First-principles data

compound & theory & theoretical widest gap near the Fermi level [eV] & theoretical gap between filled and empty levels [eV] & experimental value \\
\hline
α-trisilicon tetranitride & TM & 4.757 & 4.757 & optical gap 5.6 eV (powder, diffuse reflectance edge) \\